Ti (P6/mmm), -2.4% uniaxial strain parallel to [1-100] | PET-MAD-S 1.6 (machine-learned potential) (remark: without LO-TO splitting) | highest phonon wavenumber at q = 0 (without LO–TO splitting): 217 cm⁻¹
Hg2Mg2Se3Te (P-4m2), ε_biax = +1.6% in the (100) plane | r²SCANh | calculated E_gap: 0.94 eV
SrAuZnGa2 (I-4m2) | DFT-PBEsol | basal-plane ρλ: 11.41 10⁻¹⁶ Ω m² | ρ × λ parallel to the c axis: 12.31 10⁻¹⁶ Ω m² | VRH Poisson's ratio: 0.337 | longitudinal wave velocity of the polycrystalline aggregate: 3.562 km/s | vt (polycrystal): 1.765 km/s | ΘD (elastic): 216.2 K
Ge2Y2S5 (P-3m1), with the lattice vectors of Ge2Bi2S5 | DFT (LDA) (remark: without LO-TO splitting) | highest phonon wavenumber at q = 0 (without LO–TO splitting): 309 cm⁻¹
Mg4Ga4P3N (I4mm) | DFT-r2SCAN | electronic density of states near the Fermi level (within about 0.4 eV): 0.238 states/eV per atom | maximum zone-centre vibrational frequency of the computational cell: 685.6 cm⁻¹
MgScRh4 (F-43m) | PET-OMAD-S (machine-learned potential) (remark: without LO-TO splitting) | highest phonon wavenumber at q = 0 (without LO–TO splitting): 326 cm⁻¹
wolframite-type InTaO4, ε_biax = -0.5% in the (001) plane | DFT-PBEsol | strain energy per atom: 0.547 meV atom⁻¹ | mean in-plane normal stress in the tension-positive convention: -1.458 GPa
CdZn2Se3 (P31m) | DFT-PBEsol (remark: without LO-TO splitting) | highest phonon wavenumber at q = 0 (without LO–TO splitting): 223 cm⁻¹
SnH4 (C2/c) | HSE06+D3 | maximum first-shell H–neighbour separation r_max: 1.705 Å
KIn4I5 (I4/m) | DFT-PBEsol (remark: without LO-TO splitting) | highest phonon wavenumber at q = 0 (without LO–TO splitting): 121 cm⁻¹
MAX-phase Mo2GaC, -1% uniaxial strain parallel to [1-100] | PET-OMat-S (machine-learned potential) | strain energy per atom: 0.886 meV atom⁻¹ | uniaxial stress (tension positive): -2.097 GPa
TaPO5 (P4/nmm), pressure: 20 GPa | DFT-r2SCAN | mean atomic volume: 10.8 Å³/atom; vs lab value: TaPO5 (P21/c) at ambient pressure: volume 14.08 Å³/atom (diffraction)
Mg3ZrIr4 (P4/mmm) | DFT-HSE06 | calculated E_gap: 0.00 eV
TiRuCuSn (I-4m2) | DFT-PBEsol | frequency of the lowest Γ-point optical mode (negative values denote imaginary frequencies): 107.4 cm⁻¹
Li3NbO4 (I4/mmm), ε_biax = +0.75% in the (110) plane | DFT-PBEsol | frequency of the lowest Γ-point optical mode (negative values denote imaginary frequencies): -152.2 cm⁻¹
TiNbWRu (Pmmm) | PBEsol+DMFT | largest paramagnetic-state d-shell local moment at long times: 0.080 Bohr magnetons | highest instantaneous on-site magnetic moment of the d electrons: 1.707 Bohr magnetons | QP mass enhancement: 1.071
Cs2SI3ClBr2 (Fmm2) | DFT-PBEsol | directionally averaged hole effective mass (harmonic mean): 0.747 m_0 | VRH shear modulus G: 5.95 GPa | Hill Young's modulus EH: 15.20 GPa | maximum zone-centre vibrational frequency of the computational cell: 287.6 cm⁻¹ | energy of mixing ΔE_mix (reference states: Cs2SCl4Br2 and Cs2SI4Br2, both in space group I4/mmm): 10.51 meV atom⁻¹ | VRH Poisson's ratio: 0.276
LiIO3 (P6_3), +1.6% equibiaxial strain in (0001), other strain components zero | DFT-r2SCAN | strain energy per atom: 2.528 meV atom⁻¹ | mean in-plane normal stress in the tension-positive convention: 1.830 GPa
Pd3TeS3Se2 (Cm) | rVV10 | electronic density of states near the Fermi level (within about 0.2 eV): 0.428 states/eV per atom | VRH shear modulus G: 25.91 GPa | Hill Young's modulus EH: 68.41 GPa | VRH Poisson's ratio: 0.320
Cu6AlGe (P-6m2) | DFT-HSE06 | mean atomic volume: 12.6 Å³/atom
MoN (P63/mmc), at 1.5 GPa | TPSS | electronic density of states near the Fermi level (within about 0.2 eV): 0.380 states/eV per atom
Ti2Li (I4/mmm), with the lattice vectors of Ti2Ag | DFT-PBEsol (remark: without LO-TO splitting) | highest phonon wavenumber at q = 0 (without LO–TO splitting): 401 cm⁻¹
BaZnGa (P4/nmm) | DFT-PBEsol | mass density: 5.793 g/cc | average nearest-neighbor distance ⟨dNN⟩: 2.876 Å | lattice parameter a: 4.508 Å | c lattice constant: 7.686 Å | avg. NN distance at the Zn site (4 neighbors): 2.637 Å
InGa3Sb4 (P3m1) | PET-MAD-S 1.6 (machine-learned potential) | formation energy per atom: -0.21 eV per atom
V3Zn6Al2Ga (C2/m), pressure: 6 GPa | DFT-HSE06 | calculated E_gap: 0.00 eV
K2SrSnS4 (I-42m) | DFT-r2SCAN | mean atomic volume: 27.1 Å³/atom
Ge2Si (I-4m2) | B1WC | calculated minimum direct energy gap: 1.143 eV
PbZn3Se3Te (R3m) | DFT-r2SCAN | calculated E_gap: 0.20 eV
ordered Sc0.5Al0.5N (P-4m2) | DD-RSH-CAM | calculated E_gap: 3.87 eV
Ga2AlInAs3Sb (Cm) | DFT-PBEsol (remark: without LO-TO splitting) | highest phonon wavenumber at q = 0 (without LO–TO splitting): 352 cm⁻¹
TaNb3V2C3 (P3m1) | PET-MAD-S 1.6 (machine-learned potential) | frequency of the lowest Γ-point optical mode (negative values denote imaginary frequencies): 32.85 cm⁻¹
MoN2F4 (P-1), pressure: 4 GPa | PBEsol+SOC | net magnetization: 0.29 μ_B/atom